| compound | symmetry | case | experiment | functional | remark | result |
|---|---|---|---|---|---|---|
| YbAgGe | P-62m, hexagonal | - | C11 61.8 GPa (ZrNiAl type, single crystal, 4.2 K, ultrasonic phase comparison) | BEEF-vdW | - | isotropic shear modulus 27.0 GPa; E_iso 70.4 GPa; effective isotropic Poisson ratio 0.302; C11 86.8 GPa; C12 36.0 GPa; C13 52.4 GPa |
| MnP-type nickel monosilicide | Pnma, orthorhombic | - | volume 12.09 Å³/atom (diffraction) | r2SCAN+D3 | - | atomic volume 11.7 Å^3/atom |
| monoclinic diboron trisulfide | P21/c, monoclinic | - | - | HSEsol | - | computed min. direct gap 3.24 eV |
| V2GeC MAX phase | - | - | - | HSE06+D3 | - | isotropic shear modulus 138 GPa; E_iso 347 GPa; effective isotropic Poisson ratio 0.260; C11 362 GPa; C12 158 GPa; C13 186 GPa |
| CsTa3O6(SeO3)2 | P-3m1, trigonal | - | volume 15.47 Å³/atom (293 K, diffraction) | BLYP | - | atomic volume 17.2 Å^3/atom |
| matlockite-type lead bromofluoride | - | - | - | MS2, Reuss's bound, as under hydrostatic pressure | - | bulk modulus 30 GPa |
| nickel orthotellurate (Ni3TeO6) | R3, rhombohedral | - | volume 10.37 Å³/atom (292 K, diffraction) | vdW-DF2 | - | atomic volume 11.4 Å^3/atom |
| La4Cu6MnS10 | P-1, triclinic | - | - | vdW-DF2 | - | a-axis lattice constant 6.881 Å; cell parameter along the b axis 7.590 Å; c-axis length 9.118 Å; unit cell angle ∠(b, c) 83.86 °; crystallographic angle β 74.60 °; interaxial angle gamma 88.85 ° |
| Heusler Co2FeGe | - | - | ordered moment 2.56 μB (for Fe, 5 K, powder neutron diffraction) | revPBE | - | spin contribution to the Co magnetic moment 1.44 Bohr magnetons; spin contribution to the Fe magnetic moment 2.93 Bohr magnetons |
| NaV2O5 | Pmmn, orthorhombic | - | - | r2SCAN | - | cohesion energy 5.65 eV/atom |
| gadolinium aluminate perovskite | Pnma, orthorhombic | - | volume 10.38 Å³/atom (295 K, diffraction) | PBE | - | atomic volume 10.7 Å^3/atom |
| tungsten oxide tetrafluoride (WOF4) | P-1, triclinic | - | WOF4 (C2/m): volume 14.86 Å³/atom (diffraction) | optB88-vdW | - | atomic volume 14.3 Å^3/atom |
| CsSmCdSe3 | Cmcm, orthorhombic | structure relaxed with r2SCAN+rVV10 | band gap 2.45 eV (single crystal, (001) face) | r2SCANh | 4f levels left out | computed energy band gap 3.15 eV |
| NaBaP3O9 | P212121 | on the r2SCAN structure | - | HSE06 with spin-orbit coupling | - | computed min. direct gap 7.45 eV |
| BaMn2Sb2 | I4/mmm | - | ordered moment 3.83 μB (tetragonal ThCr2Si2-type, single crystal, for Mn, 6 K, single-crystal neutron diffraction) | LDA | - | spin contribution to the Mn magnetic moment 3.12 Bohr magnetons |
| aluminate sodalite Ca4Al6WO16 | I-43m, cubic | - | - | PBE | - | isotropic shear modulus 34.4 GPa; E_iso 90.4 GPa; effective isotropic Poisson ratio 0.315; C11 106 GPa; C12 69.2 GPa; C13 69.2 GPa |